Simulation summary

compound  space group  system  measured  method  remark  result
InAlO$_3$  R3c, no. 161  Ge at the Al position (Ge$_{Al}$), substituted fraction x = 1/8  -  hybrid DFT (HSE06)  -  calculated widest band gap in the vicinity of the Fermi level 3.706 eV; calculated HOMO-LUMO gap 0.000 eV
wurtzite-derived Mg$_2$PN$_3$  -  Ag at the Mg position (Ag$_{Mg}$), substituted fraction x = 1/16  undoped Mg2PN3 (Cmc21): band gap = 5.0 eV (powder, diffuse reflectance)  TM  -  calculated widest band gap in the vicinity of the Fermi level 2.744 eV; calculated HOMO-LUMO gap 0.118 eV
C  Fd$\bar{3}$m, no. 227  Be at a substitutional site (Be$_{C}$), substituted fraction x = 1/54  undoped C (diamond, Fd-3m): band gap = 5.4 eV (298 K)  DSH  doubtful: the moment doesn't fit the electron count, so bands are partly filled on this k-mesh  calculated widest band gap in the vicinity of the Fermi level 3.552 eV; calculated HOMO-LUMO gap 0.000 eV; total magnetization of the cell 1.748 μB; maximum local spin moment 0.286 μB
NaLi2CrO4  I-42m  neutral Li-on-Cr antisite, 32-atom cell  -  hybrid DFT (HSE06)  doubtful  calculated widest band gap in the vicinity of the Fermi level 1.251 eV
Cd$_5$ZnS$_4$Se$_2$  P3m1, no. 156  neutral vacancy on the S sublattice (V$_{S}$) (site 1 of 4), 36-atom supercell  -  mBJ  -  calculated widest band gap in the vicinity of the Fermi level 1.949 eV; calculated HOMO-LUMO gap 1.949 eV
SrB$_4$O$_7$  Pmn2$_1$, no. 31  F at the O position (F$_{O}$) (site 3 of 4), substituted fraction x = 1/28  undoped SrB4O7 (orthorhombic Pmn21): optical gap = 10.33 eV (optical absorption edge)  DFT (r2SCAN)  doubtful: the cell isn't fully relaxed  calculated widest band gap in the vicinity of the Fermi level 4.561 eV; calculated HOMO-LUMO gap 2.428 eV
SnGeBi$_2$Te$_5$  R3m, no. 160  neutral vacancy on the Ge sublattice (V$_{Ge}$), 36-atom supercell  -  r2SCAN+rVV10  -  calculated widest band gap in the vicinity of the Fermi level 0.267 eV; calculated HOMO-LUMO gap 0.000 eV
Ba$_2$SrHf$_2$O$_7$  I4/mmm, no. 139  -  -  SOGGA11-X  -  calculated widest band gap in the vicinity of the Fermi level 7.116 eV; calculated HOMO-LUMO gap 7.116 eV
BeO  F$\bar{4}$3m, no. 216  -  BeO (wurtzite, P63mc): band gap = 10.63 eV (77 K, direct)  DD-RSH-CAM  -  calculated widest band gap in the vicinity of the Fermi level 11.11 eV; calculated HOMO-LUMO gap 11.11 eV
BaCaAg$_2$As$_2$  P$\bar{3}$m1, no. 164  Zn at the Ag position (Zn$_{Ag}$), 5.56% Zn-doped  -  DFT (r2SCAN)  -  calculated widest band gap in the vicinity of the Fermi level 0.228 eV; calculated HOMO-LUMO gap 0.000 eV
La$_2$TaNbO$_8$  P2, no. 3  -  -  DD-r2SCANH  -  calculated widest band gap in the vicinity of the Fermi level 5.771 eV; calculated HOMO-LUMO gap 5.771 eV
LiCl2  P-1  -  -  hybrid DFT (HSE06)  -  calculated widest band gap in the vicinity of the Fermi level 4.253 eV; calculated HOMO-LUMO gap 4.253 eV